Compound, Space group, System, measured, Theory, Result
tetragonal Pd2PtNi5, #123, "Fe_Pd defect, 12.5% Fe", -, PBEsol, a-axis length 5.219 Å; c-axis length 3.540 Å; average bond length at the dopant site (12 nearest neighbors) 2.529 Å; volumetric strain based on volume per atom -0.810 %
L12 LaPd3, Pm-3m, -, a = 4.228 Å (diffraction), PBEsol, a-axis length 4.155 Å; crystallographic density D_x 10.60 g/cm3; average nearest-neighbor distance ⟨d_NN⟩ 2.938 Å; shortest interatomic distance 2.938 Å
trigonal ordered Sn0.2Si0.8C, #156, -, -, PBEsol, a-axis length 3.176 Å; c-axis length 13.06 Å
TaVC, P3m1, -, -, PBE, a-axis length 3.025 Å; c-axis length 4.743 Å; crystallographic density D_x 10.77 g/cm3; average nearest-neighbor distance ⟨d_NN⟩ 2.097 Å; shortest interatomic distance 2.056 Å
rhombohedral CdSnP2, #160, "In_Sn defect, 1 in 7", -, PBE, a-axis length 4.201 Å; c-axis length 20.71 Å; average bond length at the dopant site (4 nearest neighbors) 2.628 Å; volumetric strain based on volume per atom -0.482 %
triclinic SnGeSi10, #1, -, -, PBEsol, a-axis length 3.918 Å; b lattice parameter 7.835 Å; c-axis length 8.766 Å; crystallographic density D_x 3.071 g/cm3; average nearest-neighbor distance ⟨d_NN⟩ 2.375 Å; average nearest-neighbor distance around Sn (CN = 4) 2.531 Å
wurtzite AlN, #186, "C_N defect, 5.56% C", -, r2SCAN, a-axis length 3.125 Å; c-axis length 4.963 Å; average bond length at the dopant site (4 nearest neighbors) 1.959 Å; volumetric strain based on volume per atom 1.013 %
orthorhombic Pt2Pd4GeSi2, #38, "Zn_Pt defect (4-fold site), 1 in 8", -, PBE, a-axis length 3.439 Å; b lattice parameter 11.60 Å; c-axis length 6.744 Å; average bond length at the dopant site (4 nearest neighbors) 2.619 Å; volumetric strain based on volume per atom -0.575 %
monoclinic Cd5ZnSSe5, #6, -, -, PBE, a-axis length 7.428 Å; b lattice parameter 4.271 Å; c-axis length 10.53 Å
Hf3C2N, I4/mmm, "Nb substituting for Hf (next to 2 C and 4 N), 1 in 15", -, PBEsol, a-axis length 3.231 Å; c-axis length 13.68 Å; average bond length at the dopant site (6 nearest neighbors) 2.284 Å; volumetric strain based on volume per atom -0.596 %
NbAs2, C2/m, -, "a = 9.356, b = 3.382, c = 7.797 Å (powder XRD, on the paper's own axes), density 7.41 g/cm³ (monoclinic)", PBEsol, a-axis length 9.334 Å; b lattice parameter 3.362 Å; c-axis length 7.770 Å; crystallographic density D_x 7.591 g/cm3; average nearest-neighbor distance ⟨d_NN⟩ 2.597 Å; lattice parameter β (conventional cell) 119.4 deg
trigonal ordered ZnS0.5Se0.5, #156, "As_Se defect, under +3% of biaxial strain in the (0001) plane, 25% As", -, PBEsol, a-axis length 3.997 Å; c-axis length 6.311 Å; average bond length at the dopant site (4 nearest neighbors) 2.423 Å; volumetric strain based on volume per atom 0.727 %